crystal & symmetry & case & functional & result & experiment \\
\hline
SrPbH2O2ClBr & P3m1 & - & B1WC & calculated direct band gap 4.748 eV & - \\
LaHAt2 & R3m & in the LaFAt2 lattice & HSE06+D3 & calculated direct band gap 3.680 eV; isotropic shear modulus μ (Hill approximation) 8.56 GPa; E$_{Hill}$ 21.11 GPa; elastic tensor component C$_{11}$ 54.90 GPa; elastic tensor component C$_{12}$ 12.13 GPa; elastic tensor component C$_{13}$ 2.15 GPa & - \\
Al$_{2}$TeO$_{6}$ & #162 & -1.5% equibiaxial strain in (11$\bar{2}$0) & HSE03 & calculated direct band gap 3.712 eV & - \\
H4PbAsCl3 & R3 & - & DFT-r2SCAN & calculated direct band gap 2.395 eV & - \\
orthorhombic BaCu$_{2}$Se$_{2}$ & - & -1.5% equibiaxial strain in (001) & M06-HF & calculated direct band gap 6.916 eV; median of the energy distribution of optical transitions 11.39 eV & BaCu2Se2 (Pnma): optical gap = 1.8 eV (roughly, at room temperature, by optical transmission and diffuse reflectance, on a polycrystal) \\
C$_{8}$H$_{10}$INO & #2 & - & r2SCAN+D3(BJ)-ATM & calculated direct band gap 2.395 eV & - \\
ordered Mg$_{0.5}$Cd$_{0.25}$Zn$_{0.25}$Te & #8 & - & vdW-DF-cx & calculated direct band gap 1.532 eV & - \\
Bi$_{2}$Sb$_{4}$SeTe$_{8}$ & #8 & +1.2% equibiaxial strain in (001) & TPSSh & calculated direct band gap 0.536 eV & - \\
ordered W$_{0.5}$Mo$_{0.5}$O$_{3}$ & #160 & -1.5% equibiaxial strain in (0001) & DFT-HSE06 & calculated direct band gap 3.330 eV; strain energy E$_{s}$ 5.180 meV per atom; average in-plane normal stress (+ tensile, − compressive) -3.792 GPa & - \\
Rb2UO4 & I4/mmm & - & DFT-HSE06 & calculated direct band gap 3.986 eV & - \\
ordered TaGaOBr$_{0.5}$Cl$_{3.5}$ & #1 & - & rev-vdW-DF2 & calculated direct band gap 1.726 eV & - \\
SrPbW2O8 & I-4 & - & GW (G0W0@r2SCAN) & calculated direct band gap 5.939 eV & - \\
LiHgPS4 & I-4 & - & DFT-PBEsol & calculated direct band gap 2.596 eV & - \\
CdSe & I-43m & on the lattice of HgSe & DFT-HSE06 & calculated direct band gap 1.892 eV; median of the energy distribution of optical transitions 5.610 eV & unstrained CdSe (hexagonal, P63mc): band gap = 1.8 eV \\
aluminum telluride & #44 & in the unit cell of Ga$_{2}$Te$_{3}$ & CAM-B3LYP & calculated direct band gap 4.269 eV & unstrained Al2Te3 (wurtzite, P63mc): optical gap = 2.2 eV (300 K) \\
MgBeZn2S4 & I-42m & - & DFT-r2SCAN & calculated direct band gap 3.592 eV & - \\